Simulation summary

PET-OMAD-S (machine-learned potential) gives cubic BaF2 in Fm-3m (-1% biaxial strain in the (001) plane) a volume of 19 Å³ per atom. Measurements on unstrained BaF2 (Fm-3m) find a volume of 19.86 Å³/atom (diffraction).
HSE06 predicts that stannite Cu2ZnGeS4 in I-42m has a volume of 19 Å³ per atom.
B3PW91 predicts that yttrium indium aluminum nitride (YInAl2N4) in I-4, #82 (+3% biaxial strain in the (001) plane) has a volume of 13 Å³ per atom.
PET-OMat-S (machine-learned potential) gives HgGa2SeTe3 in P1 a volume of 32 Å³ per atom.
r2SCAN gives CuAsS2 in Pnma, #62 a volume of 20 Å³ per atom.
r2SCAN gives potassium magnesium copper selenide (KMgCuSe2) in P2/c, #13 (at 2 GPa) a volume of 24 Å³ per atom.
LDA gives MgAs2O6 in P-31m, #162 (-2.4% uniaxial strain along [11-20]) a volume of 10 Å³ per atom.
r2SCAN predicts that cadmium scandium indium oxide (CdScInO4) in Imma, #74 has a volume of 13 Å³ per atom.
r2SCAN gives gallium niobium oxide (GaNbO4) in C2/m, #12 (+1.5% biaxial strain in the (001) plane) a volume of 13 Å³ per atom. As measured, unstrained GaNbO4 (C2) has a volume of 12.59 Å³/atom (diffraction).
LDA gives Cu2P in Fm-3m a volume of 13 Å³ per atom.
AM05 predicts that intermetallic TiIr2Al in Fm-3m, #225 has a volume of 14 Å³ per atom.
rVV10 predicts that SnPb2O4 in P1 has a volume of 18 Å³ per atom.
HSE06 gives zinc oxide (ZnO) in P6_3mc, #186 (+0.5% biaxial strain in the (11-20) plane) a volume of 12 Å³ per atom.
MACE-MPA-0 (machine-learned potential) predicts that intermetallic ZnScZr2 in P4mm, #99 has a volume of 21 Å³ per atom.
WC predicts that CMo2 in P-3m1, #164 (-0.75% biaxial strain in the (10-10) plane) has a volume of 12 Å³ per atom.
r2SCAN predicts that intermetallic Ti4AuAg in P4/mmm, #123 has a volume of 17 Å³ per atom.